1. AlPdTi (space group P63/mmc, no. 194), (0001) in-plane biaxial strain of -1%: EAM (force field) energy relative to the unstrained cell 2.008 meV/atom, mean in-plane stress, positive in tension -1.896 GPa
2. GeLaMoO8Y (space group I-4, no. 82): HSE06+BSE (remark: doubtful) binding energy of the lowest direct exciton 1.044 eV, refractive index at 589 nm with excitons 2.120
3. C15 Ir2La: PBEsol+SOC density of states within about 0.2 eV of the Fermi level 0.721 states/eV per atom
4. AlAs2In2N (space group I-4m2, no. 119), (001) in-plane biaxial strain of -0.5%: GGA-PBEsol volume 21.6 Å³/atom
5. LuSe4Ta (space group P2/c, no. 13): MACE-MPA-0 (machine-learned potential) formation energy -1.02 eV/atom
6. H2K2Pd (space group I4/mmm, no. 139): r²SCAN volume 20.6 Å³/atom
7. chalcopyrite silver indium ditelluride: PET-MAD-S 1.6 (machine-learned potential) (remark: without LO-TO splitting) highest zone-center phonon frequency 159 cm-1; vs measured: highest zone-centre phonon = 168 cm⁻¹ (far-infrared reflectivity)
8. Ge3In2La2Si (space group P3m1, no. 156): GGA-PBEsol formation energy -0.50 eV/atom